Computed values

According to EAM (force field), Co3AgCu4 (space group Cm, No. 8) (applied [100]–[010] shear of +2.25%) has an E_strain of 0.612 meV atom⁻¹ and a σ_shear of 0.697 GPa.

According to OFR2, TiPdGe (space group F-43m, No. 216) has an average electron effective mass of 1.22 m0.

At the r2SCAN+D3(BJ)-ATM level, C6H2B2Cl2O4 (space group P-1, No. 2) (under 4 GPa) shows a V/N of 10.7 Å3/atom. Experimentally, C6H2B2Cl2O4 (P-1) at ambient pressure has a volume of 13.04 Å³/atom (100 K, diffraction).

At the hybrid DFT (HSE06) level, YCoZn4 (space group F-43m) (at 2.5 GPa) shows a computed band gap of 0.00 eV.

At the r2SCAN+D3(BJ) level, 2H-TaS2 ((0001) biaxial strain, ε = -0.5%) shows a V/N of 19.1 Å3/atom. When unstrained TaS2 (P63/mmc) is measured, the volume is 19.18 Å³/atom (diffraction).

At the PET-OMat-S (machine-learned potential) level, Nb2WSi3C6 (space group P3m1) shows a stiffness matrix element C44 of 46.57 GPa, a ν_VRH of 0.328, a polycrystalline longitudinal elastic wave velocity vl of 7.049 km/s, an aggregate shear-wave velocity VS of 3.563 km/s and a Debye temperature (elastic) of 516.4 K.

At the DFT (PBEsol) level, AgCuHgGeSe4 (space group Ama2, No. 40) shows an enthalpy of formation of -0.14 eV atom⁻¹.

At the MACE-MPA-0 (machine-learned potential) level, Co6PdNi (space group Pmm2, No. 25) shows a polycrystalline shear modulus in the Voigt-Reuss-Hill approximation of 87.26 GPa, a polycrystalline Young's modulus (Hill) of 227.7 GPa, a ν_VRH of 0.304, a polycrystalline longitudinal elastic wave velocity vl of 5.769 km/s, an aggregate shear-wave velocity VS of 3.059 km/s and a Debye temperature (elastic) of 450.3 K.

According to DFT (LDA), NaCu2VSe4 (space group P-42m, No. 111) has an average electron effective mass of 2.55 m0.

According to OFR2, WMoIrRh (space group Pmmm, No. 47) has a DOS within ~0.2 eV of EF of 0.454 states/eV per atom and an average Fermi velocity of 7.263 10⁵ m/s.

According to DFT (LDA), BaAg5 (space group P6/mmm, No. 191) (remark: doubtful: it includes the strain energy of another functional's geometry) has an enthalpy of formation of -0.12 eV atom⁻¹.

At the rev-vdW-DF2 level, Ge3As2Sb (space group C2/m, No. 12) shows a V/N of 25.0 Å3/atom.

At the rVV10 level, Y2Sb2Te3 (space group R-3m, No. 166) shows an enthalpy of formation of -0.24 eV atom⁻¹.

According to hybrid DFT (HSE06), RuCu2Al3 (space group P-3m1, No. 164) has a computed band gap of 0.00 eV.

According to DFT (r2SCAN), MgTlO6I (space group P312) (remark: doubtful: two programs disagree under PBEsol) has a mean distance to the closest neighbouring atom of 1.943 Å.

At the rev-vdW-DF2 level, W2MoSe4Te2 (space group P3m1) shows an average electron effective mass of 0.50 m0.

According to PET-OMat-S (machine-learned potential), Ti3NbSi2 (space group Cmmm, No. 65) has a polycrystalline shear modulus in the Voigt-Reuss-Hill approximation of 90.75 GPa, a polycrystalline Young's modulus (Hill) of 226.5 GPa, a maximum zone-centre phonon frequency ω_max of the modelled cell of 427.2 cm⁻¹, a relative energy vs. Fmm2 ordering of 7.259 meV atom⁻¹, a ν_VRH of 0.248 and a polycrystalline longitudinal elastic wave velocity vl of 7.282 km/s.

According to MACE-MPA-0 (machine-learned potential), Sr2CoGe (space group R3m) has a V/N of 30.5 Å3/atom.

According to r2SCAN0, SiH4 (space group C2/c) has a computed lowest direct bandgap of 9.029 eV.

According to HISS, NbO2 (space group I41/amd, No. 141) has a computed band gap of 0.00 eV. Experimentally, NbO2 (I41/a) has a band gap of 0.88 eV.

According to hybrid DFT (HSE06), C (space group C2/m, No. 12) (uniaxially strained by +0.5% along [100]) has an average electron effective mass of 0.43 m0. In the lab, unstrained C (diamond, Fd-3m) shows an electron mass of 0.386 m_e (single crystal, conductivity, time-resolved cyclotron resonance).

According to SevenNet-l3i5 (machine-learned potential), In5AlP4Sb2 (space group P3m1, No. 156) (remark: without LO-TO splitting) has a highest Γ-point phonon frequency of 408 cm⁻¹.

At the DFT (r2SCAN) level, LiLu2NbO6 (space group P21/c, No. 14) (remark: doubtful: it includes the strain energy of another functional's geometry) shows an enthalpy of formation of -3.35 eV atom⁻¹.

At the r2SCAN0 level, Cd2Zn4S5Te (space group P3, No. 143) shows a computed lowest direct bandgap of 3.607 eV.